DFT results

Q: What does EAM (force field) give for Ni2AgCuAl2 [Amm2] (+2.4% biaxial strain in the (001) plane) (remark: doubtful: it relaxed to a cell whose proportions differ from the given one's by over 8%)?
A: The energy relative to the unstrained cell is 7.310 meV/atom and the mean in-plane stress, positive in tension is 2.898 GPa.

Q: What does rVV10 give for LaBaPI2 [P-6m2] (at 6 GPa)?
A: The volume is 39.3 Å³ per atom.

Task: estimate the r²SCAN result for MoW2N3 [I4/mmm] (at 4 GPa).
Answer: change in volume -1.090 %

Task: estimate the PBE+D3(BJ) result for InGa3Te2Se2 [P3m1].
Answer: volume 28.4 Å³ per atom

Task: estimate the HSE06@PBE result for β-CdH<sub>2</sub>O<sub>2</sub> (+1.5% uniaxial strain along [11-20]).
Answer: calculated band gap 3.26 eV
Experimentally, CdH2O2 (P-3m1) has a band gap of 4.45 eV (nanostructure, 40 nm, optical absorption).

Task: estimate the rSCAN result for Au<sub>4</sub>InBi [P-6m2] (at 8 GPa).
Answer: density of states within about 0.2 eV of the Fermi level 0.317 states/eV per atom

Q: What does GGA-PBEsol give for Pt2GaAl2 [P3m1]?
A: The density of states within about 0.2 eV of the Fermi level is 0.175 states/eV per atom.

Q: What does GGA-PBEsol give for FeCoSn<sub>2</sub> [P2<sub>1</sub>]?
A: The net moment is 0.33 μB per atom.

Task: estimate the PET-OMat-S (machine-learned potential) result for NbTa<sub>3</sub>Si<sub>4</sub> [Pmmm].
Answer: lowest optical phonon at the zone centre (negative if imaginary) -93.75 cm⁻¹

Task: estimate the GGA-PBEsol result for Ru2Al3 [P63/mmc].
Answer: density of states within about 0.2 eV of the Fermi level 0.504 states/eV per atom

Task: estimate the r²SCAN result for HgMg3S2Se2 [P3m1] (-1% biaxial strain in the (11-20) plane).
Answer: volume 25.0 Å³ per atom

Q: What does GGA-PBE give for NbMn<sub>2</sub> [P6<sub>3</sub>/mmc]?
A: The density of states within about 0.4 eV of the Fermi level is 1.470 states/eV per atom, the spin polarisation near the Fermi level is 0.50 % and the largest spin moment on one atom is 0.581 μB.

Task: estimate the SCAN result for LiInO<sub>2</sub> [P4/mmm] (remark: doubtful).
Answer: density of states within about 0.2 eV of the Fermi level 0.044 states/eV per atom

Task: estimate the WC result for AgCuCoSn [F-43m].
Answer: volume 14.9 Å³ per atom

Q: What does MACE-MPA-0 (machine-learned potential) give for Cu2AlSb [Pmn21] (remark: without LO-TO splitting)?
A: The top optical phonon is 264 cm⁻¹.

Q: What does GFN1-xTB (tight binding) give for laitakarite (Bi<sub>4</sub>Se<sub>3</sub>) [R-3m]?
A: The volume is 27.5 Å³ per atom.
As measured, Bi4Se3 (R-3m) has a volume of 30.08 Å³/atom (diffraction).

Q: What does GGA-PBEsol give for Y6ScGaN8 [P2/m] (+2.4% biaxial strain in the (001) plane)?
A: The volume is 13.8 Å³ per atom.

Task: estimate the r²SCAN+D3(BJ)+SOC result for BP [R-3m].
Answer: elastic constant C33 431.5 GPa and elastic constant C44 154.0 GPa

Task: estimate the GW (G0W0@LDA) result for rock-salt RbF [Fm-3m].
Answer: calculated smallest direct gap 9.027 eV
As measured, RbF (Fm-3m) has a band gap of 10.3 eV (rock salt, mostly low-temperature values).

Q: What does LDA (VWN) give for L10 NiFe (+1.5% uniaxial strain along [100], other dimensions held)?
A: The density of states within about 0.2 eV of the Fermi level is 0.701 states/eV per atom, the mean Fermi velocity is 4.229 10⁵ m/s, the spin polarisation near the Fermi level is -26.34 % and the largest spin moment on one atom is 2.498 μB.
Experiment gives unstrained NiFe (alloy, Fm-3m) an ordered moment of 2.6 μB (for Fe, neutron diffuse scattering).

Q: What does GGA-PBE give for Sc<sub>2</sub>InAlN<sub>4</sub> [Cmmm] (+2% uniaxial strain along [100])?
A: The hole mass (harmonic mean over directions) is 0.276 m_e, the energy relative to the unstrained cell is 4.473 meV/atom and the uniaxial stress, positive in tension is 6.455 GPa.

Task: estimate the GGA-PBE result for Cs<sub>2</sub>LaTa<sub>2</sub>O<sub>8</sub> [P4/mmm] (+1.6% uniaxial strain along [100]).
Answer: volume 18.4 Å³ per atom

Q: What does GGA-PBE give for B20 AuBe?
A: The volume is 13.1 Å³ per atom.
As measured, it has a volume of 12.71 Å³/atom (diffraction).

Q: What does r²SCAN give for Hf<sub>3</sub>ZrN<sub>4</sub> [C2/m] (-3% uniaxial strain along [010])?
A: The longest distance from N to its first shell of neighbours is 2.331 Å and the mean transverse strain is 0.872 %.